Compound; Symmetry; System; Method; Remark; Result; measured
RhCuAl4; I422; -; PBE; -; "lattice parameter along the a axis 6.030 Å; c lattice constant 5.053 Å"; -
CdZn2O3; Cm; Mn substituting for Zn (site 4 of 4), 25% Mn; r2SCAN; -; "lattice parameter along the a axis 12.35 Å; unit-cell edge length b 3.358 Å; c lattice constant 8.048 Å; avg. dopant–NN distance (4 neighbors) 2.031 Å; relative variation of the volume per atom 1.894 %"; -
HfScW2Mo2; Imm2; -; r2SCAN; -; "lattice parameter along the a axis 5.331 Å; unit-cell edge length b 5.388 Å; c lattice constant 7.582 Å; calculated density 11.94 g cm⁻³; mean NN distance 2.823 Å; mean nearest-neighbour (NN) distance of molybdenum for a coordination number of 6 2.675 Å"; -
tetragonal WSi2; I4/mmm; Ga_Si, doped with 25% gallium and biaxially strained by -0.5% in the (001) plane; PBEsol; -; "lattice parameter along the a axis 3.188 Å; c lattice constant 8.043 Å; avg. dopant–NN distance (10 neighbors) 2.640 Å; relative variation of the volume per atom 2.653 %"; -
Pb3Zr2TiO9; P3m1; -; PBEsol; -; "lattice parameter along the a axis 5.759 Å; c lattice constant 7.165 Å; calculated density 8.036 g cm⁻³; mean NN distance 2.074 Å; mean nearest-neighbour (NN) distance of zirconium for a coordination number of 6 2.097 Å"; -
MoSeTe; P-6m2; Cr_Mo (next to 3 Se and 3 Te), dopant: Cr, 8.33%; rev-vdW-DF2; doubtful; "lattice parameter along the a axis 3.413 Å; c lattice constant 27.09 Å; avg. dopant–NN distance (6 neighbors) 2.560 Å; relative variation of the volume per atom -0.511 %"; -
rock-salt HfN; Fm-3m; C_N, 1/16 substitution; PBE; -; "lattice parameter along the a axis 4.551 Å; avg. dopant–NN distance (6 neighbors) 2.255 Å; relative variation of the volume per atom 0.464 %"; -
Cd2ZnS2Se; P3m1; As_S (next to 3 Cd and 1 Zn), dopant: As, 25%; PBE; -; "lattice parameter along the a axis 4.119 Å; c lattice constant 10.42 Å; avg. dopant–NN distance (4 neighbors) 2.620 Å; relative variation of the volume per atom 1.736 %"; -
BN; Fmm2; O_N, (010)-oriented, in-plane biaxial strain of +0.75%, 1 of 12 sites doped; rev-vdW-DF2; -; "lattice parameter along the a axis 2.531 Å; unit-cell edge length b 6.222 Å; c lattice constant 4.377 Å; avg. dopant–NN distance (3 neighbors) 1.506 Å; relative variation of the volume per atom -5.151 %"; -
MgCuAl2; -; (001) surface slab, ~7 Å thick; PBEsol; -; "lattice parameter along the a axis 3.959 Å; unit-cell edge length b 9.224 Å; mean NN distance 2.483 Å; z_max − z_min of the atomic positions 6.104 Å"; -
Sn4As3P; Pm-3m; Te substituting for P, 1 in 4; PBE; -; "lattice parameter along the a axis 5.804 Å; avg. dopant–NN distance (6 neighbors) 3.081 Å; relative variation of the volume per atom 2.438 %"; -
Lu2TaNbO8; P2; N_O (site 1 of 4), 1/16 substitution; r2SCAN; -; "lattice parameter along the a axis 5.024 Å; unit-cell edge length b 5.393 Å; c lattice constant 5.299 Å; ⟨d_NN⟩ at the dopant site 1.990 Å; relative variation of the volume per atom 0.647 %"; -
YScAlN3; P1; Ti_Sc (site 2 of 2), 1/4 substitution; r2SCAN; -; "lattice parameter along the a axis 3.155 Å; unit-cell edge length b 5.511 Å; c lattice constant 8.366 Å; avg. dopant–NN distance (6 neighbors) 2.195 Å; relative variation of the volume per atom -1.608 %"; -
bcc Fe; Im-3m; Zn substituting for Fe, 1 in 32; PBEsol; -; "lattice parameter along the a axis 2.791 Å; avg. dopant–NN distance (8 neighbors) 2.458 Å; relative variation of the volume per atom 0.489 %"; -
Li2CdPb; Fm-3m; -; PBEsol; -; lattice parameter along the a axis 6.725 Å; a = 6.69 Å (diffraction)
SnGe3Si2N8; Pm; -; PBE; -; "lattice parameter along the a axis 8.046 Å; unit-cell edge length b 3.095 Å; c lattice constant 8.133 Å"; -
HfZrTi2Si8; Amm2; -; r2SCAN; -; "lattice parameter along the a axis 7.217 Å; unit-cell edge length b 3.599 Å; c lattice constant 14.17 Å"; -
CsPb2Br5; I4/mcm; -; LDA; -; "lattice parameter along the a axis 8.255 Å; c lattice constant 14.55 Å"; a = 8.476, c = 15.197 Å (powder XRD)
sphalerite ZnTe; -; -; PBE; -; lattice parameter along the a axis 6.179 Å; a = 6.09 Å (zincblende, 300 K)
In2Ga2As3P; Cm; -; PBEsol; -; "lattice parameter along the a axis 7.127 Å; unit-cell edge length b 4.122 Å; c lattice constant 13.71 Å; calculated density 5.235 g cm⁻³; mean NN distance 2.489 Å; mean nearest-neighbour (NN) distance of phosphorus for a coordination number of 4 2.535 Å"; -
NbW2MoSe8; Pmm2; Sb substituting for W (site 2 of 2), 1 in 4; PBE+D3(BJ); -; "lattice parameter along the a axis 3.399 Å; unit-cell edge length b 12.66 Å; c lattice constant 5.851 Å; avg. dopant–NN distance (6 neighbors) 2.716 Å; relative variation of the volume per atom 4.488 %"; -
rock-salt ZrN; Fm-3m; O substituting for N, 1 in 16; r2SCAN; -; "lattice parameter along the a axis 4.589 Å; avg. dopant–NN distance (6 neighbors) 2.389 Å; relative variation of the volume per atom 0.170 %"; -
beta-BaZn2P2; -; -; r2SCAN; -; "lattice parameter along the a axis 4.002 Å; c lattice constant 13.28 Å; calculated density 5.153 g cm⁻³; mean NN distance 2.652 Å; separation of the closest pair of atoms 2.466 Å"; a = 4.019, c = 13.228 Å (diffraction)
Ag; R-3m; Au_Ag (site 1 of 2), dopant: Au, 8.33%; r2SCAN; -; "lattice parameter along the a axis 2.908 Å; c lattice constant 21.34 Å; avg. dopant–NN distance (12 neighbors) 2.908 Å; relative variation of the volume per atom 0.145 %"; -